Hg$_2$TeS [P$\bar{4}$m2, tetragonal] by BLYP -> volume per atom 34.4 Å³/atom
RbAgF3 [Pm-3m], started as I4/mcm by DFT-LDA -> theoretical band gap E$_g$ 0.00 eV
Pb$_2$CaI$_6$ [P3m1, trigonal] by DFT-LDA -> volume per atom 38.8 Å³/atom
TiSnSi$_2$O$_8$ [P3, trigonal], P = 3 GPa by DFT (PBEsol) -> cell length a 5.066 Å, lattice constant c 9.415 Å, density ρ 2.783 g/cm3, mean nearest-neighbour distance 1.696 Å, min. O–1NN distance 1.604 Å, maximum distance from O to its first-shell neighbors 1.933 Å
Zr4Co4Sb3P [P-43m] by DFT (PBE) -> volume per atom 18.1 Å³/atom
Y2PICl2 [Pmmm] by PET-MAD-S 1.6 (machine-learned potential) -> incompressibility 53 GPa
YNbO$_4$ [P$\bar{4}$m2, tetragonal], P = 5 GPa by HSE06@PBE -> theoretical lowest direct bandgap 4.161 eV; vs measured: YNbO4 (C2/c) at ambient pressure: optical gap 4.4 eV (luminescence excitation spectrum)
A-site-ordered perovskite SrCu$_3$Ru$_4$O$_{12}$ by DFT (PBEsol) -> density of states N(E) averaged over approximately E$_F$ ± 0.4 eV 0.803 states/eV per atom, max. atomic spin moment m$_s$ 0.000 μB
Pb$_3$AsPO$_8$ [R3m, rhombohedral] by vdW-DF-cx -> theoretical lowest direct bandgap 3.068 eV
CdZnTe$_2$ [P$\bar{3}$m1, trigonal] by r2SCAN+rVV10 -> conduction-band effective mass 0.15 m0
SnSi$_2$O$_6$ [C222, orthorhombic] by DFT-LDA (remark: doubtful: it includes the strain energy of another functional's geometry) -> formation energy per atom -2.59 eV atom⁻¹
cristobalite-type BPO$_4$ by r2SCAN meta-GGA -> incompressibility 64 GPa; vs measured: bulk modulus 56 GPa (powder, high-pressure X-ray diffraction)
GaSn3 [Fm-3m], at 6 GPa by DFT (PBE) -> cell length a 7.226 Å, density ρ 7.498 g/cm3, mean nearest-neighbour distance 3.129 Å, min. Sn–1NN distance 3.129 Å, maximum distance from Sn to its first-shell neighbors 3.129 Å, volumetric strain -10.01 %
tetragonal WO$_3$ [P4/nmm, tetragonal], biaxially strained by -3% in the (001) plane, cell otherwise fixed by r2SCAN meta-GGA -> elastic strain energy 46.77 meV/atom, mean in-plane stress (negative in compression) -18.01 GPa
Sc2InAlO6 [R3], +2% biaxial strain in the (0001) plane, other dimensions held by r2SCAN meta-GGA -> mean in-plane stress (negative in compression) 9.638 GPa
PtRuGeSi [Pmc2$_1$, orthorhombic] by SevenNet-0 (machine-learned potential) (remark: without LO-TO splitting) -> maximum zone-center phonon frequency (no LO-TO splitting) 328 cm⁻¹
B33 CuZr by LAK (remark: doubtful: it includes the strain energy of another functional's geometry) -> energy per atom referenced to the CsCl-type structure -41.38 meV/atom
MoS$_2$, atomically thin sheet, +1.2% in-plane biaxial strain by DFT-LDA -> orientationally averaged effective hole mass (harmonic average) 2.323 m0, elastic strain energy 4.607 meV/atom, mean in-plane stress (σ$_{xx}$ + σ$_{yy}$)/2 (negative in compression) 2.118 N/m
In$_2$S$_3$ [R$\bar{3}$m, rhombohedral], +0.75% biaxial strain parallel to (0001) by HSE06@PBE -> theoretical lowest direct bandgap 1.750 eV; vs measured: unstrained In2S3 (β, tetragonal, spinel type, I41/amd): smallest direct gap 2.03 eV
α-Co [P6$_3$/mmc, hexagonal] by EAM (force field) -> volume per atom 11.1 Å³/atom; vs measured: volume 11.08 Å³/atom (diffraction)
Ta$_4$WC$_5$ [I4/m, tetragonal], uniaxially strained by +1.5% along [001] by DFT (PBE) -> density of states N(E) averaged over approximately E$_F$ ± 0.2 eV 0.356 states/eV per atom, longitudinal stress in uniaxial tension (+) or compression (−) 7.964 GPa
CuAu-ordered AlGaAs$_2$, uniaxially strained by +1% along [100] by HSE06 hybrid DFT -> theoretical band gap E$_g$ 1.86 eV
AgSbF$_2$Br$_2$ [P4mm, tetragonal] by PBE+D3(BJ) -> formation energy per atom -1.28 eV atom⁻¹
ZrPtGeSi [Pm, monoclinic] by PW91 (remark: doubtful: it includes the strain energy of another functional's geometry) -> formation energy per atom -0.52 eV atom⁻¹
Cs$_4$MnAs$_2$Cl$_{12}$ [R$\bar{3}$m, rhombohedral] by PET-OMat-S+D3(BJ) (machine-learned potential) -> incompressibility 17 GPa
As$_2$Te$_3$, atomically thin sheet, +0.8% in-plane biaxial strain by CHGNet 0.3.0 (machine-learned potential) -> lowest zone-center optical phonon frequency (negative if imaginary) -28.13 cm⁻¹
InAl$_2$N$_3$ [Cc, monoclinic] by DFT (PBE) -> conduction-band effective mass 0.24 m0
Cd$_3$ZnTe$_4$ [P$\bar{4}$3m, cubic] by SevenNet-0 (machine-learned potential) -> incompressibility 35 GPa
GaInAsSb [Pmm2, orthorhombic] by vdW-DF-C09 -> volume per atom 29.0 Å³/atom
VCo$_2$NiSi$_2$ [P2$_1$/m, monoclinic] by DFT-LDA -> density of states N(E) averaged over approximately E$_F$ ± 0.4 eV 0.877 states/eV per atom
TiSiC$_2$ [P3m1, trigonal] by MACE-MPA-0 (machine-learned potential) -> lowest zone-center optical phonon frequency (negative if imaginary) 95.55 cm⁻¹
tetragonal PbTiO$_3$ [P4mm, tetragonal], +1.5% strain along the [110] axis, no transverse cell relaxation by WC -> theoretical band gap E$_g$ 1.90 eV